- CsO4Br (space group F-43m, cubic), constrained to the CsO4Cl lattice: HSE calculated minimum vertical band gap 5.680 eV
- Sr4Cl3FAt4 (space group I-42m): PET-MAD-S 1.6+D3(BJ) (machine-learned potential) minimum optical phonon frequency ω_min at the Γ point (imaginary modes negative) 34.06 1/cm
- LiIn2SbTe2 (space group I-4m2), +1.5% biaxial strain in the (110) plane, other dimensions held: PET-OMAD-S (machine-learned potential) strain energy per atom 2.628 meV per atom, avg. in-plane stress (+ = tension) 0.850 GPa
- TaHfV2N4 (space group Pmm2, orthorhombic), constrained to the TaNbV2N4 lattice: r²SCAN+SOC DOS near EF (about ±0.2 eV) 0.511 states/eV per atom
- inverse Heusler Mn2RuSn, constrained to the Mn2FeSn lattice: PET-OMat-S (machine-learned potential) minimum optical phonon frequency ω_min at the Γ point (imaginary modes negative) 213.4 1/cm
- ZnGaAlSO3 (space group P1): r²SCAN me* 0.31 m_e
- Al4AuCu (space group I422, tetragonal): GGA-PBEsol bulk modulus B 112 GPa
- ordered Zn0.25Cd0.75S0.25Se0.5Te0.25 (space group P1, triclinic): GGA-PBEsol ΔEf -0.55 eV per atom
- ordered Ti2As0.5Sb0.5Bi (space group P2/m, monoclinic): r²SCAN+SOC calculated energy gap 0.00 eV
- BaPtCd3 (space group I4mm, tetragonal): TM average volume per atom 25.2 Å3/atom
- N2S3O2 (space group C2/c, monoclinic): rVV10 (remark: doubtful) a 16.16 Å, lattice constant b 4.451 Å; vs experimental value: a = 16.329, b = 4.518 Å (X-ray structure determination, on the paper's own axes)
- Zr2C (space group Fd-3m, cubic), constrained to the Ti2C lattice: HSE calculated energy gap 0.00 eV